formula & space group & theory & lattice constant a [Å] & lattice constant b [Å] & lattice constant c [Å] & measured \\
\hline
Ag2GeS3 & Cmc21 & HSE06 & 11.96 & 7.067 & 6.444 & a = 11.788, b = 7.075, c = 6.343 Å (300 K, synchrotron powder XRD, on the paper's own axes) \\